Formula, Space group, System, Theory, Remark, Result, measured
Sr2HgO2Br2, "C2/m, #12", "zinc replacing mercury (Zn_Hg), 1 in every 4 substituted", r²SCAN+D3(BJ)-ATM, -, substitution energy -1.5 eV, -
Au5Al(10-10) slab, "P-62m, #189", thickness t = 8.6 Å, HSE12s, -, density of states within about 0.2 eV of the Fermi level 0.268 states/eV per atom, -
Pt3Al, "I4/mcm, #140", "molybdenum replacing aluminum (Mo_Al), 1 in every 8 substituted", r²SCAN+D3(BJ)-ATM, -, density of states within about 0.4 eV of the Fermi level 0.495 states/eV per atom, -
Co2FeAl, "Fm-3m, #225", -, HSEsol, -, density of states within about 0.4 eV of the Fermi level 0.384 states/eV per atom; spin polarisation near the Fermi level -31.75 %; largest spin moment on one atom 3.158 μB, "CoFe0.5Al0.5 (Pm-3m): ordered moment = 2.68 μB (film, 10 nm, for Fe, 300 K, XMCD sum rules)"
Cs5CuAs2(10-10) slab, "R-3m, #166", thickness t = 7.1 Å, hybrid DFT (HSE06), -, calculated band gap 0.0 eV, -
In2Sn, C2/m, "(001) surface, 13.0 Å film", DFT (r2SCAN), -, calculated band gap 0.0 eV, -
CaLa2Pd2, "P4/mbm, #127", "neutral calcium interstitial (Ca_i), periodic cell with 30 atoms", DFT-PBEsol, -, density of states within about 0.4 eV of the Fermi level 0.871 states/eV per atom, -
KCaBiI6, P312, "(11-20) surface, 11.8 Å film", DFT-PBEsol, -, ionization potential 6.2 eV, -
Ba2InGaO5, "Ima2, #46", -, DD-RSH-CAM, -, calculated widest gap near the Fermi level 4.252 eV; calculated gap between filled and empty levels 4.252 eV, -
AgCuAl6, Fm-3m, "neutral Al vacancy, 32-atom cell, from the pure elements", MACE-MPA-0 (machine-learned potential), -, formation energy 0.2 eV, -
tin(II) monofluorophosphate, "P2_1/c, #14", "nanosheet, 1L", rVV10, -, electron affinity 3.3 eV, -
Pd8AuSn2(110) slab, "C2/m, #12", thickness t = 7.8 Å, DFT-PBEsol, -, surface energy 1.6 J/m2, -
MgAg2SnTe4, I-42m, -, hybrid DFT (HSE06), -, volume 34 Å³/atom, -
CaY3, -, "(0001)-oriented film, ~11 Å thick ({0001} of the parent hexagonal lattice), outermost Ca replaced by Mg", DFT-PBEsol, -, density of states within about 0.2 eV of the Fermi level 2.419 states/eV per atom, -
Sr2Ca2Si3GeN4, Pm, -, PET-OMat-S (machine-learned potential), -, volume 17 Å³/atom, -
Mo4S5Se3, P3m1, "Sb substituting for S (site 1 of 5), 20% Sb", HSE06+D3(BJ), -, calculated gap between filled and empty levels 0.000 eV, -
FeCo3Pd3, Imm2, -, DFT-PBEsol, -, volume 13 Å³/atom, -
BaCaRuAlO6, F-43m, -, DFT-PBEsol, not the ground state, bulk modulus 176 GPa, -
calcium zirconate(010) slab, "Cmcm, #63", thickness t = 20.7 Å, HISS, -, calculated smallest direct gap 3.216 eV, -
Hf2Ge, I4/mcm, "W substituting for Ge, 1 in 8", HSEsol, -, density of states within about 0.4 eV of the Fermi level 0.492 states/eV per atom, -
Al3AsSb2, P63mc, "neutral Sb interstitial, 48-atom cell, from the pure elements", MACE-MPA-0 (machine-learned potential), -, formation energy 2.7 eV, -
HfAsP(100) slab, "P4/nmm, #129", thickness t = 3.6 Å, HISS, -, calculated smallest direct gap 1.144 eV, -
pyrite-type ruthenium dioxide, -, "copper replacing ruthenium (Cu_Ru), 1 in every 8 substituted", SG4, -, density of states within about 0.4 eV of the Fermi level 0.582 states/eV per atom, -
CuGa3P2S2, "P-4m2, #115", -, PET-OMAD-S (machine-learned potential), -, volume 19 Å³/atom, -
Rb4OBr2(100) slab, "I4/mmm, #139", thickness t = 8.1 Å, DFT-PBEsol, -, calculated smallest direct gap 0.485 eV, -
CsCl-type ruthenium monosilicide, -, "arsenic replacing ruthenium (As_Ru), 1 in every 16 substituted", DFT-PBEsol, -, substitution energy 4.8 eV, -
Au5Ag, P-6m2, "Zn substituting for Ag, 1 in 4", rMS-RPBEl, doubtful: it includes the strain energy of another functional's geometry, substitution energy -0.4 eV, -
PdIrTe3, Cmc21, "(010) surface, 10.4 Å film", PBEsol+DMFT, -, largest lasting moment of a d shell in the paramagnet 0.032 μB; largest instantaneous moment of a d shell 0.721 μB; mass enhancement of the quasiparticles 1.010, -
MoPtNi2(100) slab, "I-4m2, #119", thickness t = 5.4 Å, hybrid DFT (HSE06), doubtful: it includes the strain energy of another functional's geometry, surface energy 2.8 J/m2, -
ScAu2Si(001) slab, "Cmcm, #63", thickness t = 13.9 Å, BEEF-vdW, doubtful: it includes the strain energy of another functional's geometry, surface energy 1.3 J/m2, -
Zn3S2Te, P63mc, "(10-10) surface, 3.4 Å film", DFT-PBEsol, -, ionization potential 4.8 eV, -
V5MoFe4(110) slab, "P4/mmm, #123", thickness t = 6.2 Å, DFT (r2SCAN), doubtful, calculated band gap 0.0 eV, -